Simulation summary

PBE+D3(BJ) run on BiSb3S3Te3 in R3m, P substituting for Te (next to 3 Sb), 16.7% P finished: lattice constant a = 4.057 angstrom, lattice constant c = 56.19 angstrom, ⟨d⟩ from the doped site to its 3 NNs = 2.676 angstrom, ΔV/V (per-atom volumes) = -4.040 %
PBEsol run on barium trisulfide (BaS3) in P-421m, tetragonal finished: lattice constant a = 6.807 angstrom, lattice constant c = 4.110 angstrom; vs experiment: a = 6.871, c = 4.168 Å (single crystal, X-ray diffraction)
r2SCAN run on indium fluoride (InF3) in R-3c, rhombohedral (remark: doubtful) finished: lattice constant a = 5.298 angstrom, lattice constant c = 14.60 angstrom; vs experiment: a = 5.41, c = 14.377 Å (diffraction)
r2SCAN run on Ge2BiSb3Te8 in Pm, monoclinic finished: lattice constant a = 7.385 angstrom, unit-cell edge length b = 4.296 angstrom, lattice constant c = 14.24 angstrom, calculated density = 6.524 g/cm³, mean distance to the closest neighbouring atom = 2.882 angstrom, β (conventional cell) = 101.3 °
PBEsol run on Ga3PAs2 in I-4m2 finished: lattice constant a = 3.953 angstrom, lattice constant c = 16.72 angstrom, calculated density = 4.957 g/cm³, mean distance to the closest neighbouring atom = 2.409 angstrom, shortest nearest-neighbor distance = 2.380 angstrom
PBEsol run on Ti4HgPbC2 in P-6m2, hexagonal finished: lattice constant a = 3.136 angstrom, lattice constant c = 13.88 angstrom, calculated density = 8.757 g/cm³, mean distance to the closest neighbouring atom = 2.334 angstrom, shortest nearest-neighbor distance = 2.118 angstrom
LDA run on SiGe in P3m1 finished: lattice constant a = 3.875 angstrom, lattice constant c = 19.22 angstrom
PBE+D3(BJ) run on 2H-molybdenum disulfide in P63/mmc, hexagonal, iron replacing molybdenum (Fe_{Mo}), on 1 of 8 sublattice sites finished: lattice constant a = 3.146 angstrom, lattice constant c = 12.01 angstrom, ⟨d⟩ from the doped site to its 6 NNs = 2.323 angstrom, ΔV/V (per-atom volumes) = -0.592 %
rVV10 run on In3GaSe4 in Cm, monoclinic, at a (10-10) biaxial strain of +1% finished: lattice constant a = 7.030 angstrom, unit-cell edge length b = 4.005 angstrom, lattice constant c = 16.64 angstrom
PBEsol run on LaY2LuO6 in P3m1 finished: lattice constant a = 3.692 angstrom, lattice constant c = 11.64 angstrom
PBE run on CdHg6Se2Te5 in R3m finished: lattice constant a = 4.631 angstrom, lattice constant c = 79.24 angstrom
PBE run on MgZn5O6 in Cm finished: lattice constant a = 11.99 angstrom, unit-cell edge length b = 3.294 angstrom, lattice constant c = 7.761 angstrom
PBE run on LiSbTi2S6 in R3, rhombohedral finished: lattice constant a = 6.281 angstrom, lattice constant c = 17.83 angstrom
PBE run on CdHgSeTe in R3m, rhombohedral, bismuth replacing selenium (Bi_{Se}), on 1 of 7 sublattice sites finished: lattice constant a = 4.563 angstrom, lattice constant c = 22.48 angstrom, ⟨d⟩ from the doped site to its 4 NNs = 2.863 angstrom, ΔV/V (per-atom volumes) = 1.598 %
PBEsol run on marcasite-type ruthenium diarsenide in Pnnm, orthorhombic finished: lattice constant a = 5.433 angstrom, unit-cell edge length b = 6.171 angstrom, lattice constant c = 2.966 angstrom, calculated density = 8.381 g/cm³, mean distance to the closest neighbouring atom = 2.434 angstrom, shortest nearest-neighbor distance = 2.434 angstrom; vs experiment: a = 5.428, b = 6.183, c = 2.969 Å (diffraction, on the paper's own axes), density = 8.364 g/cm³ (loellingite, 298 K)
PBEsol run on orthorhombic magnesium germanium nitride in Pna21, orthorhombic finished: lattice constant a = 5.499 angstrom, unit-cell edge length b = 6.620 angstrom, lattice constant c = 5.174 angstrom, calculated density = 4.407 g/cm³, mean distance to the closest neighbouring atom = 1.913 angstrom, mean Ge–neighbor distance (4 nearest neighbors) = 1.867 angstrom; vs experiment: a = 5.494, b = 6.611, c = 5.166 Å (wurtzite-derived orthorhombic, powder, on the paper's own axes), density = 4.41 g/cm³ (X-ray density, X-ray powder diffraction)
PBEsol run on CdGePAs in R3m, rhombohedral, silicon replacing arsenic (Si_{As}), on 1 of 7 sublattice sites finished: lattice constant a = 4.032 angstrom, lattice constant c = 20.42 angstrom, ⟨d⟩ from the doped site to its 4 NNs = 2.474 angstrom, ΔV/V (per-atom volumes) = -1.042 %
PBEsol run on InAlN2 in Cm, monoclinic, carbon replacing nitrogen (C_{N}) (next to 3 Al and 1 In), +1% biaxial strain in the (10-10) plane (indexed on the ordered cell), 1 in 16 finished: lattice constant a = 5.692 angstrom, unit-cell edge length b = 3.340 angstrom, lattice constant c = 5.503 angstrom, ⟨d⟩ from the doped site to its 4 NNs = 2.051 angstrom, ΔV/V (per-atom volumes) = 0.153 %
PBEsol run on MgY2Ge2 in P4/mbm finished: lattice constant a = 7.201 angstrom, lattice constant c = 4.189 angstrom
PBEsol run on IrCoCu2Al4 in Cmm2, Fe substituting for Cu, 1 in 8 finished: lattice constant a = 5.023 angstrom, unit-cell edge length b = 7.974 angstrom, lattice constant c = 5.082 angstrom, ⟨d⟩ from the doped site to its 12 NNs = 2.629 angstrom, ΔV/V (per-atom volumes) = -0.005 %
r2SCAN run on In4S5Se in C2, monoclinic finished: lattice constant a = 11.55 angstrom, unit-cell edge length b = 6.645 angstrom, lattice constant c = 7.147 angstrom
r2SCAN run on Ge3Si3C2 in P3m1, trigonal, tin replacing germanium (Sn_{Ge}) (next to 1 Ge and 3 Si), on 1 of 12 sublattice sites finished: lattice constant a = 3.553 angstrom, lattice constant c = 11.98 angstrom, ⟨d⟩ from the doped site to its 4 NNs = 2.459 angstrom, ΔV/V (per-atom volumes) = 1.689 %
PBEsol run on HfZrSi2 in Pmc21, orthorhombic finished: lattice constant a = 3.766 angstrom, unit-cell edge length b = 5.240 angstrom, lattice constant c = 6.887 angstrom
PBEsol run on Fe4RhCo3 in P4/mmm, tetragonal finished: lattice constant a = 4.013 angstrom, lattice constant c = 5.729 angstrom
PBEsol run on Co3Ni in P4/mmm, tetragonal finished: lattice constant a = 2.439 angstrom, lattice constant c = 6.968 angstrom, calculated density = 9.437 g/cm³, mean distance to the closest neighbouring atom = 2.439 angstrom, shortest nearest-neighbor distance = 2.439 angstrom
PBEsol run on Ta5NbN6 in P-62m finished: lattice constant a = 5.178 angstrom, lattice constant c = 5.785 angstrom, calculated density = 13.37 g/cm³, mean distance to the closest neighbouring atom = 2.077 angstrom, shortest nearest-neighbor distance = 2.036 angstrom
PBE run on Sc2GaAlO6 in R3, Ge substituting for Ga, 1 in 4 finished: lattice constant a = 5.170 angstrom, lattice constant c = 13.93 angstrom, ⟨d⟩ from the doped site to its 6 NNs = 2.099 angstrom, ΔV/V (per-atom volumes) = 0.878 %
r2SCAN run on Ga2Al2GeO8 in C2/m, monoclinic, nitrogen replacing oxygen (N_{O}) (next to 1 Ga and 2 Ge), on 1 of 16 sublattice sites finished: lattice constant a = 11.96 angstrom, unit-cell edge length b = 2.948 angstrom, lattice constant c = 9.344 angstrom, ⟨d⟩ from the doped site to its 3 NNs = 1.924 angstrom, ΔV/V (per-atom volumes) = 0.931 %
PBEsol run on wurtzite beryllium oxide in P63mc, hexagonal finished: lattice constant a = 2.695 angstrom, lattice constant c = 4.376 angstrom, calculated density = 3.018 g/cm³, mean distance to the closest neighbouring atom = 1.645 angstrom, shortest nearest-neighbor distance = 1.645 angstrom; vs experiment: a = 2.698, c = 4.376 Å (wurtzite), density = 3 g/cm³ (alpha, hexagonal)
PBE run on GeSn7 in P-43m, cubic, indium replacing germanium (In_{Ge}), on 1 of 4 sublattice sites finished: lattice constant a = 6.565 angstrom, ⟨d⟩ from the doped site to its 4 NNs = 2.854 angstrom, ΔV/V (per-atom volumes) = 0.826 %
r2SCAN run on Hf2CN in P4/mmm, tetragonal, sulfur replacing nitrogen (S_{N}), S doping level: 25% finished: lattice constant a = 3.296 angstrom, lattice constant c = 4.649 angstrom, ⟨d⟩ from the doped site to its 6 NNs = 2.453 angstrom, ΔV/V (per-atom volumes) = 5.667 %
PBEsol run on SrInAl2Sb in P3m1, trigonal, tin replacing indium (Sn_{In}), Sn doping level: 16.7% finished: lattice constant a = 4.548 angstrom, lattice constant c = 7.716 angstrom, ⟨d⟩ from the doped site to its 4 NNs = 2.731 angstrom, ΔV/V (per-atom volumes) = -0.035 %